Simulation summary

At the DFT-PBEsol level, Mn2Fe4Co3Ni3 (space group Pm) (remark: doubtful) shows a lattice constant a of 4.917 Å, a lattice constant b of 2.453 Å and a lattice constant c of 10.73 Å.

According to DFT (r2SCAN), Mg-site Zn (Zn_{Mg}) in tetragonal TiHf₂Mg₂ (space group I4/mmm, tetragonal) (1 in 10) has a lattice constant a of 3.013 Å, a lattice constant c of 23.00 Å, a mean distance from the doped site to its 12 nearest neighbours of 3.110 Å and a change in volume per atom of -1.684 %.

At the DFT (r2SCAN) level, Cu-site Li (Li_{Cu}) (next to 8 Cu and 4 Rh) in tetragonal Cu₆NiRh (space group P4/mmm, tetragonal) (1 in 24) shows a lattice constant a of 3.594 Å, a lattice constant c of 7.201 Å, a mean distance from the doped site to its 12 nearest neighbours of 2.574 Å and a change in volume per atom of -0.132 %.

According to DFT (r2SCAN), S-site Te (Te_{S}) (5-fold site) in monoclinic Y₂OS₂ (space group P2₁/c, monoclinic) (1 in 16) has a lattice constant a of 8.382 Å, a lattice constant b of 6.922 Å, a lattice constant c of 6.894 Å, a mean distance from the doped site to its 5 nearest neighbours of 2.983 Å and a change in volume per atom of 2.164 %.

According to DFT (r2SCAN), As substituting for Ge (site 4 of 12) in Ge3Si (space group R3m) (1 in 36) has a lattice constant a of 3.972 Å, a lattice constant c of 77.64 Å, a mean distance from the doped site to its 4 nearest neighbours of 2.471 Å and a change in volume per atom of 0.192 %.

According to DFT (r2SCAN), In substituting for Pd (11-fold site) in Pd5AuAs (space group P4/mmm) (1 in 20) has a lattice constant a of 4.000 Å, a lattice constant c of 7.107 Å, a mean distance from the doped site to its 2 nearest neighbours of 2.726 Å and a change in volume per atom of 1.727 %.

According to DFT (r2SCAN), Sb-site Bi (Bi_{Sb}) in trigonal AlInPSb (space group P3m1, trigonal) (5.56% Bi) has a lattice constant a of 4.221 Å, a lattice constant c of 7.084 Å, a mean distance from the doped site to its 4 nearest neighbours of 2.761 Å and a change in volume per atom of 0.234 %.

According to r2SCAN+rVV10, orthorhombic MoTiW₂Se₈ (space group Pmm2, orthorhombic) has a lattice constant a of 3.331 Å, a lattice constant b of 12.98 Å and a lattice constant c of 5.818 Å.

At the DFT (r2SCAN) level, TiIr2In (space group I4/mmm) shows a lattice constant a of 4.196 Å and a lattice constant c of 7.128 Å.

According to DFT-PBEsol, Hf-site Er (Er_{Hf}) (site 2 of 2) in orthorhombic NbHf₂TiO₈ (space group Pmm2, orthorhombic) (1 in 4) has a lattice constant a of 3.935 Å, a lattice constant b of 3.902 Å, a lattice constant c of 10.32 Å, a mean distance from the doped site to its 6 nearest neighbours of 2.227 Å and a change in volume per atom of 3.139 %.

At the DFT (r2SCAN) level, rhombohedral CoFe₄Ge₂ (space group R-3m, rhombohedral) shows a lattice constant a of 4.049 Å and a lattice constant c of 17.95 Å.

According to DFT (r2SCAN), rhombohedral SnAu₅ (space group R32, rhombohedral) has a lattice constant a of 5.103 Å and a lattice constant c of 14.67 Å. When it is measured, a = 5.092, c = 14.333 Å (diffraction).

At the DFT (r2SCAN) level, Sb substituting for Zn in BaSrZnAs2 (space group Cmc21) (1 in 6) shows a lattice constant a of 4.474 Å, a lattice constant b of 17.62 Å, a lattice constant c of 7.500 Å and a change in volume per atom of 2.341 %.

According to DFT (r2SCAN), As-site Zn (Zn_{As}) in enargite (Cu₃AsS₄) (1 in 4) has a lattice constant a of 7.354 Å, a lattice constant b of 6.389 Å, a lattice constant c of 6.148 Å, a mean distance from the doped site to its 4 nearest neighbours of 2.301 Å and a change in volume per atom of -0.227 %.

According to r2SCAN+D3(BJ), Ni-site Sc (Sc_{Ni}) in O1-nickel dioxide (space group P-3m1, trigonal) (1 in 9) has a lattice constant a of 2.815 Å, a mean distance from the doped site to its 6 nearest neighbours of 2.049 Å and a change in volume per atom of 2.244 %.

At the DFT (r2SCAN) level, Ag-site Hg (Hg_{Ag}) (3-fold site) in monoclinic Ag₃RuCa₂O₆ (space group C2/m, monoclinic) (1 in 9) (remark: not the ground state) shows a lattice constant a of 5.748 Å, a lattice constant b of 10.01 Å, a lattice constant c of 6.537 Å, a mean distance from the doped site to its 2 nearest neighbours of 2.030 Å and a change in volume per atom of 0.314 %.